Calculated properties

Q: What does LDA give for Cu₂CdSiS₂Te₂ (No. 5)?
A: The volume is 22.3 Å³/atom.

Q: What does r2SCAN give for MgNiO₂ (No. 47) (uniaxially strained by -3% along [001])?
A: The volume is 9.0 Å³/atom.

Q: What does PBEsol give for HfMgB₄ (No. 191) (2:2 superlattice)?
A: The volume is 9.7 Å³/atom.

Task: estimate the BEEF-vdW result for ZrMoSe3Te (P3m1) (at 4 GPa).
Answer: volume 22.6 Å³/atom

Task: estimate the r2SCAN result for LaY₂LuO₆ (No. 156) (biaxial ε_∥ = -0.5%, (0001) plane).
Answer: volume 14.0 Å³/atom

Q: What does PET-OMat-S (machine-learned potential) give for CaPbTe₂ (No. 166)?
A: The volume is 34.4 Å³/atom.

Q: What does HSE06 give for CdHg₆S₇ (No. 160)?
A: The volume is 25.9 Å³/atom.

Task: estimate the rev-vdW-DF2 result for rhombohedral graphite (carbon) (No. 166) (biaxial ε_∥ = -3.6%, (0001) plane).
Answer: volume 8.0 Å³/atom
In the lab, unstrained C (R-3m) shows a volume of 8.74 Å³/atom (diffraction).